Within MACE-MPA-0 (machine-learned potential), orthorhombic Al2 As5 In3 [Imm2, #44] is found to have a V/N of 26.9 Å³ per atom.
Within PBEsol0, hexagonal lithium indate [P-6m2, #187] is found to have a computed VBM–CBM gap of 2.61 eV. Experimentally, LiInO2 (tetragonal, I41/amd) has a band gap of 4.0 eV (powder, UV-vis diffuse reflectance).
KNbO3 [P4mm] was studied in DFT (PBEsol), where its enthalpy of formation equals -2.62 eV/atom. When KNbO3 (orthorhombic perovskite, Amm2) is measured, the formation enthalpy is -1336 kJ/mol (powder, 298 K, oxide melt solution calorimetry with thermochemical cycle).
Within GLLB-SC, orthorhombic Al1 B3 N4 [Pmm2, #25] (pressurized to 1.5 GPa) is found to have a conduction-band effective mass of 0.81 m0.